Experimentally, KNO2 (Cm) has a volume of 18.41 Å³/atom (diffraction). rVV10 predicts that KNO<sub>2</sub> (Imm2) has a volume of 18.0 Å³/atom.
DFT-PBEsol gives Ag2PbSnCl6 (R3) a lowest optical phonon at the zone centre (negative if imaginary) of 36.61 cm⁻¹, a mean electronic relative permittivity of 4.698, a long-wavelength refractive index (mean over directions) of 2.167 and a birefringence (extraordinary less ordinary index) of -0.057.
DFT-HSE06 gives PtGe<sub>2</sub> (Pnnm) (uniaxially strained by +3.6% along [001]) a density of states within about 0.2 eV of the Fermi level of 0.317 states/eV per atom, an energy relative to the unstrained cell of 6.916 meV/atom and a uniaxial stress, positive in tension of 2.858 GPa.
optB88-vdW gives ZnSr<sub>2</sub>N<sub>2</sub> (C2/m) a calculated band gap of 0.34 eV.
PET-OMat-S (machine-learned potential) gives ScTaN2O (Pmc21) a lowest optical phonon at the zone centre (negative if imaginary) of 96.86 cm⁻¹.
MN12-L predicts that ZnSiO<sub>3</sub> (Amm2) (remark: doubtful) has a hole mass (harmonic mean over directions) of 2.085 m_e.
HISS predicts that AlGaSc<sub>2</sub>N<sub>4</sub> (P4mm) has a calculated smallest direct gap of 1.979 eV and a hole mass (harmonic mean over directions) of 0.407 m_e.
DFT-HSE06 gives ferruccite (NaBF<sub>4</sub>) (Cmcm) a calculated band gap of 10.26 eV.
MACE-MPA-0 (machine-learned potential) predicts that MnPd2In (Fm-3m) (+1.5% biaxial strain in the (001) plane, other dimensions held) (remark: without LO-TO splitting) has a top optical phonon of 148 cm-1.
Experimentally, unstrained CuInSe2 (I-42d) has a volume of 24.26 Å³/atom (diffraction). r2SCAN+rVV10 predicts that chalcopyrite CuInSe2 (I-42d) (+2.4% biaxial strain in the (110) plane) has a volume of 24.9 Å³/atom.
DFT-PBEsol predicts that Ca6TiO8 (Fm-3m) has a lowest optical phonon at the zone centre (negative if imaginary) of 126.7 cm⁻¹, a mean electronic relative permittivity of 3.892, a mean lattice thermal conductivity at 300 K of 7.505 W/(m K), a mean lattice thermal conductivity at 300 K with a single isotope of each element of 7.566 W/(m K), a long-wavelength refractive index (mean over directions) of 1.973 and a birefringence (extraordinary less ordinary index) of 0.000.
DFT-r2SCAN predicts that Ba<sub>4</sub>SSe<sub>3</sub> (P4/mmm) has a lowest optical phonon at the zone centre (negative if imaginary) of 40.31 cm⁻¹, a mean lattice thermal conductivity at 300 K of 5.006 W/(m K), a lattice thermal conductivity across the c axis at 300 K of 5.371 W/(m K), a lattice thermal conductivity along the c axis at 300 K of 4.276 W/(m K) and a mean lattice thermal conductivity at 300 K with a single isotope of each element of 5.064 W/(m K).